DFT results

[DFT-HSE06] WSSe, sheet, two layers, turned 180°, S over Se (remark: doubtful): CBM depth below vacuum = 3.12 eV
[DFT-PBEsol] CoIrRu (P3m1, #156) (remark: doubtful: it includes the strain energy of another functional's geometry): formation enthalpy = 0.10 eV atom⁻¹
[PET-OMat-S+D3(BJ) (machine-learned potential)] cadmium chloride, free-standing 2D crystal, double layer, interlayer rotation 180°, Cl–Cl eclipsed across the interface: bilayer E_bind per unit area = 0.117 J/m2
[HSE06@PBE] molybdenum diselenide, free-standing 2D crystal, two monolayers in the same orientation, selenium above selenium: CBM depth below vacuum = 3.53 eV
[PBE+D3(BJ)] HfSe2, sheet, two layers, parallel, Se over a deeper Se: ionization potential (IP) = 5.44 eV
[RPBE] Gd2LaYO6 (P3m1), 1 + 1 superlattice: maximum site-projected spin moment = 6.947 Bohr magnetons
[LAK] face-centered cubic lead: volume per atom = 35.1 Å3/atom; vs expt.: volume 30.32 Å³/atom (diffraction)
[MACE-MPA-0 (machine-learned potential)] ordered Ba0.5Ca0.5Al2PbSi (P3m1, #156), periodic 2/2 multilayer: formation enthalpy = -0.16 eV atom⁻¹
[DFT (LDA)] CoWTa2 (Fm-3m, #225): N(E) within ~0.4 eV of EF = 0.814 states/eV per atom, degree of spin polarisation around EF = 10.67 %, maximum site-projected spin moment = 0.774 Bohr magnetons
[mBJ] ordered Cd0.75Zn0.25Te0.25S0.25Se0.5 (Pm, #6), periodic 3/3 multilayer (remark: doubtful: the cells may differ in a second way, such as a distortion that only some of them made, so their differences needn't come from the stated change): harmonic average of the effective mass of holes over crystal directions = 0.542 m_e
[DFT-PBE] CuAlO2 (P3m1): volume per atom = 11.5 Å3/atom; vs expt.: CuAlO2 (R-3m): volume 10.04 Å³/atom (diffraction)
[HSEsol] InAl2As2Bi (P3m1, #156): computed bandgap = 0.00 eV
[DFT-PBEsol] ordered Hf0.5Ti0.5SiC2 (P3m1, #156), periodic 1/1 multilayer: formation enthalpy = -0.02 eV atom⁻¹
[PET-OMat-S (machine-learned potential)] Cu2PtCo (P4mm, #99): volume per atom = 12.7 Å3/atom
[DFT-r2SCAN] VTaCN (P3m1, #156): formation enthalpy = -0.77 eV atom⁻¹
[MS2] gallium(II) sulfide, free-standing 2D crystal: CBM depth below vacuum = 3.76 eV
[DFT-r2SCAN] GaPtHf2 (Pmmm, #47): volume per atom = 17.9 Å3/atom
[MS2] NiClBr, free-standing 2D crystal, bilayer, parallel stacking, Cl over Ni (remark: doubtful): ionization potential (IP) = 6.11 eV
[GFN1-xTB (tight binding)] ordered Si0.5Ge0.5C3 (P-4m2, #115), periodic 1/1 multilayer: conduction-band effective mass = 0.78 m_e
[DFT (LDA)] ordered In0.5Ga0.5S, free-standing 2D crystal (remark: doubtful): CBM depth below vacuum = 4.51 eV
[DFT-PBE] TaYSiGe (Pc, #7), periodic 2/2 multilayer: volume per atom = 18.6 Å3/atom
[DFT-PBE] AlGaNP (Pc), 2 + 2 superlattice: formation enthalpy = -0.43 eV atom⁻¹
[LDA (VWN)] PdPtGe2 (Pmc21, #26): N(E) within ~0.4 eV of EF = 0.296 states/eV per atom
[r²SCAN+D3(BJ)] In2Au3Ag3 (P-6m2, #187) (remark: doubtful: it includes the strain energy of another functional's geometry): formation enthalpy = -0.13 eV atom⁻¹
[optB86b-vdW] indium monoselenide, free-standing 2D crystal, double layer, interlayer rotation 180°, Se–Se eclipsed across the interface: ionization potential (IP) = 5.90 eV
[DFT-PBE] HfZr2CN2 (I4/mmm, #139): formation enthalpy = -1.54 eV atom⁻¹
[PBE+D3] BiSbSTe2, free-standing 2D crystal, bilayer, parallel stacking, Te over Sb (remark: doubtful): CBM depth below vacuum = 4.32 eV
[SevenNet-0+D3(BJ) (machine-learned potential)] MgCdCl4 (C2/m): volume per atom = 23.9 Å3/atom
[PET-OMat-S (machine-learned potential)] CoPtNi (P3m1): formation enthalpy = 0.00 eV atom⁻¹
[DFT (LDA)] ordered AlAs0.5P0.5 (R3m, #160), periodic 1/1 multilayer: formation enthalpy = -0.55 eV atom⁻¹
[r²SCAN+rVV10] ordered W0.5Mo0.5Se2 (P-6m2, #187): volume per atom = 20.7 Å3/atom
[SevenNet-0 (machine-learned potential)] ordered LiTa0.5Nb0.5O3 (R3, #146): formation enthalpy = -2.63 eV atom⁻¹